Calculated properties

compound  symmetry  system  observed  method  bulk modulus [GPa]
Hg₆S₃Te₂Se  P31m  -  -  PET-OMAD-S (machine-learned potential)  48
AuI (gold monoiodide)  P4₂/ncm  -  bulk modulus = 18.1 GPa (295 K, synchrotron powder XRD in a diamond-anvil cell to 3.3 GPa)  PET-MAD-S 1.6+D3(BJ) (machine-learned potential)  19
ZrSc₂O₅  Cmc2₁  -  -  rigid-ion Morse (force field)  178
tetragonal tungstic oxide  P4/nmm  -  WO3 (P21/c): bulk modulus = 27 GPa  PBEsol  187
rock-salt scandium mononitride  -  -  bulk modulus = 221 GPa (powder, synchrotron XRD in a diamond anvil cell to 53.9 GPa)  PET-OMAD-S (machine-learned potential)  192
Ti8Al2C3N3  P-3m1  -  -  MACE-MPA-0 (machine-learned potential)  189
6H-carborundum  -  initial structure: P63mc  bulk modulus = 222 GPa (6H, ceramic, representative of fully dense polycrystal)  PBE  214
CrMoLi₄O₈  Amm2  -  -  MACE-MPA-0 (machine-learned potential)  49